Simulation summary

We ran DFT (PBE) on Ta4W6Al5 in Cmmm and found that its V/N is 16 Å³/atom.

We ran r2SCAN+rVV10 on Be₂PCl in Pna2₁ and found that its V/N is 16 Å³/atom.

Experiment gives AlLi3H6 (R-3) a volume of 8.94 Å³/atom (diffraction). We ran r2SCAN meta-GGA on AlLi₃H₆ in Pnn2 and found that its V/N is 9 Å³/atom.

Experiment gives AuOCl (R-3) a volume of 18.98 Å³/atom (diffraction). When AuOCl in R-3 is calculated with DFT (PBE), the V/N is 20 Å³/atom.

We ran HSE06 hybrid DFT on TaSrTlO₄ in P4/nmm and found that its V/N is 16 Å³/atom.

We ran r2SCAN meta-GGA on Al₃CuY in I4mm and found that its V/N is 18 Å³/atom.

When NbTeCl in P31m is calculated with r2SCAN+rVV10, the V/N is 25 Å³/atom.

When SnHgCa in P6₃/mmc is calculated with r2SCAN+rVV10, the V/N is 27 Å³/atom.

We ran r2SCAN+U on Fe₂CoLi₄O₇ in C2 and found that its V/N is 11 Å³/atom.

When U₅O₁₃ in Pbcm is calculated with r2SCAN+U, the V/N is 16 Å³/atom.

We ran HSEsol on LuLi₃O₃ in C2/c and found that its V/N is 10 Å³/atom.

We ran r2SCAN meta-GGA on GaRh₂Fe₇ in P4/mmm and found that its V/N is 12 Å³/atom.

When PCl₃ in Pnma is calculated with r2SCAN+D4, the V/N is 28 Å³/atom.

When CuZr₂As₂ in P6₃/mmc is calculated with DFT (PBEsol), the V/N is 17 Å³/atom.

When Ir₅TlSe₈ in C2/m is calculated with r2SCAN+rVV10, the V/N is 21 Å³/atom.

When Ti3W3P2 in Fmm2 is calculated with DFT (PBE), the V/N is 15 Å³/atom.